DFT results

Formula & Space group & Functional & Remark & Result & measured \\
\hline
tetragonal Sc$_{2}$CoIn & P4/mmm, #123 & DFT-r2SCAN & the magnetic order is undecided & net magnetic moment μ 0.3 μB/atom & - \\
RbAgTe & P63/mmc & r²SCAN+rVV10 & - & mass per unit volume 5.32 g/cm³; energy relative to the most stable decomposition products -41 meV/atom; cohesive energy (E$_{coh}$) 2.91 eV atom⁻¹ & - \\
calcite-type aluminium orthoborate & - & DFT-r2SCAN & - & volume per atom 8 Å³ per atom & volume 7.91 Å³/atom (diffraction) \\
Ta3BeB3 & Cmcm & DFT-r2SCAN & - & rigidity modulus 223 GPa; Young modulus 526 GPa & - \\
tetragonal Tm$_{4}$Si$_{2}$O$_{7}$S$_{3}$ & I4$_{1}$/amd, #141 & DFT-HSE06 & - & mass per unit volume 7.01 g/cm³; energy relative to the most stable decomposition products 39 meV/atom & density 6.942 g/cm³ (calculated from X-ray cell) \\
orthorhombic CsAg$_{2}$Cl$_{3}$ & Immm, #71 & r²SCAN+rVV10 & - & formation energy from the elements -1.2 eV atom⁻¹ & - \\
monoclinic RhSnTe & P2$_{1}$/c, #14 & DFT-r2SCAN & - & rigidity modulus 59 GPa; Young modulus 149 GPa & - \\
Li2Cu2ZrSe4 & C2/m & DFT-r2SCAN & - & volume per atom 19 Å³ per atom & - \\